Calculated properties

CsSbP2O8 in P-3, -0.8% uniaxial strain along [0001]; GGA-PBEsol; electron effective mass 1.04 m_e
SnPbO$_3$ in Amm2, -3.6% (001) biaxial strain; LDA; electron effective mass 0.30 m_e
tetragonal lanthanum niobate, +2% (001) biaxial strain; GGA-PBEsol (remark: doubtful); electron effective mass 3.21 m_e
ordered ZnSe$_{0.4}$Te$_{0.6}$ in Cm; GGA-PBEsol; electron effective mass 0.08 m_e
GeSi3O8 in C2, -1% uniaxial strain along [010]; GLLB-SC; electron effective mass 0.67 m_e
Ga$_3$Al$_3$P$_5$As in P3m1, +1% (0001) biaxial strain; rSCAN (remark: doubtful); electron effective mass 0.32 m_e
Ba2OFCl in Cmme; GGA-PBEsol; electron effective mass 0.49 m_e
Sn$_3$HfO$_8$ in Pmmm; GGA-PBEsol; electron effective mass 0.25 m_e
lutetium pyrosilicate (Lu$_2$Si$_2$O$_7$) in Fd$\bar{3}$m, -1% [110] uniaxial strain; MS2 (remark: doubtful); electron effective mass 1.75 m_e
ordered Cd$_{0.5}$Hg$_{0.5}$S in Pmn2$_1$; GGA-PBEsol (remark: doubtful: the gap is so narrow that the bands may be inverted); electron effective mass 0.04 m_e
wurtzite zinc sulfide in P6$_3$mc; WC; electron effective mass 0.17 m_e [lab value: electron mass = 0.28 m_e (experimental value quoted from Madelung's 1992 compilation)]
ordered Sn$_{0.5}$Ge$_{0.5}$O$_2$ in Pnc2, +3% (001) biaxial strain; r²SCAN; electron effective mass 0.18 m_e
PbBi$_2$SnO$_6$ in R3, +1% (10$\bar{1}$0) biaxial strain; LDA (remark: doubtful: the k-points may have missed a band edge, or a crossing of bands); electron effective mass 0.91 m_e
Ga$_2$AlAs$_3$ in P$\bar{4}$m2, +3% (110) biaxial strain; GGA-PBEsol; electron effective mass 0.04 m_e
CsScMo2O8 in P-3m1, -0.5% uniaxial strain along [1-100]; r²SCAN; electron effective mass 1.16 m_e
SrH$_4$O$_3$ in Pmc2$_1$, -1.6% (100) biaxial strain; PBE+D3(BJ); electron effective mass 0.48 m_e
B2 cesium hydride, strained +1.5% in shear between [110] and [001]; LDA; electron effective mass 0.33 m_e
Li2SnF6 in P-31m, +0.5% uniaxial strain along [11-20]; GGA-PBE; electron effective mass 0.80 m_e
HgZnSiSe$_2$S$_2$ in P$\bar{4}$, (110) plane strained biaxially by +3%, remaining dimensions unchanged; PBE+D3(BJ); electron effective mass 0.19 m_e
PbCd2SeTe2 in Imm2; mBJ; electron effective mass 0.43 m_e
ordered TlCl$_{0.5}$I$_{0.5}$ in Amm2, -1.5% [100] uniaxial strain; LDA; electron effective mass 0.32 m_e
Cs$_3$FBr$_2$ in P$\bar{6}$m2; LDA; electron effective mass 0.39 m_e
ordered SnSe$_{0.75}$S$_{1.25}$ in Cm; PBEsol+D3(BJ)-ATM; electron effective mass 0.28 m_e
K2MnPI in Ima2, +3% biaxial strain in the (100) plane; GGA-PBE (remark: not the ground state; doubtful: the gap is so narrow that the bands may be inverted); electron effective mass 1.01 m_e
silica (SiO$_2$) in Ama2, +2% (100) biaxial strain; GLLB-SC; electron effective mass 0.60 m_e [lab value: SiO2 (amorphous): electron mass = 0.5 m_e (film, tunnelling effective mass, thermally grown thin oxide, Fowler-Nordheim tunnelling)]
Tl$_3$AsS$_3$ in R3m; rSCAN; electron effective mass 0.34 m_e
Li8S3O in Pm-3m; PBEsol+D3(BJ); electron effective mass 0.51 m_e
La$_2$F$_3$Br$_3$ in P$\bar{6}$; GGA-PBEsol; electron effective mass 1.41 m_e
NbVO$_5$ in Cm, +1.5% (001) biaxial strain; LAK (remark: doubtful); electron effective mass 2.57 m_e
In$_3$GaYN$_5$ in R3m; BLYP; electron effective mass 0.08 m_e
scandium aluminate (ScAlO$_3$) in R32; revPBE (remark: doubtful); electron effective mass 1.89 m_e
MgZn3Te4 in Cm; GGA-PBE; electron effective mass 0.10 m_e